First-principles data

At the PET-OMat-S (machine-learned potential) level, Y4Pt3Pd (P4/mmm) shows a formation energy from the elements of -1.1 eV per atom.
According to WC, ordered Sn1.5Si1.5C (No. 156) has a density of electronic states g(E) within roughly 0.2 eV on either side of the Fermi level of 0.324 states/eV per atom.
At the HISS level, ZnHg3S3Te (No. 160) shows an average electron effective mass of 0.10 m₀.
As measured, unstrained GaS (beta polytype, hexagonal, P63/mmc) has a band gap of 2.59 eV (77 K). At the vdW-DF-C09 level, hexagonal gallium(II) sulfide (ε_[0001] = +1.5%, uniaxial) shows a calculated E_gap of 1.6 eV.
According to rVV10, PtPdTe3S (P3m1) has a B_0 of 59 GPa.
According to HSE06, TiAl3 (titanium trialuminide) (No. 123) has an atomic volume of 16 Å3/atom.
Experiment gives GaPd (P213) a volume of 14.68 Å³/atom (295 K, diffraction). According to r2SCAN+rVV10, GaPd (No. 221) has an atomic volume of 14 Å3/atom.
At the r2SCAN level, Rh4ZrHfMg2 (No. 123) shows a formation energy from the elements of -0.9 eV per atom.
At the MACE-MPA-0 (machine-learned potential) level, Al2Ca6O (No. 12) shows a lowest zone-center optical phonon frequency (negative if imaginary) of 19.99 1/cm.
According to r2SCAN, BiAlZn2O6 (No. 146) (under biaxial strain of -3% in the (11-20) plane) (remark: without LO-TO splitting) has a maximum zone-center phonon frequency (no LO-TO splitting) of 669 1/cm.
At the LDA level, VNb3Ta2C6 (No. 156) shows a density of electronic states g(E) within roughly 0.4 eV on either side of the Fermi level of 0.384 states/eV per atom.
According to r2SCAN, RbMg4P2Bi (No. 123) has a volumetric mass density of 3.436 g/cm3, a mean distance to the closest neighbouring atom of 2.775 angstrom, an a-axis lattice constant of 4.492 angstrom, a lattice parameter c of 10.86 angstrom and a Bi-site bond length averaged over the 8 nearest neighbours of 2.955 angstrom.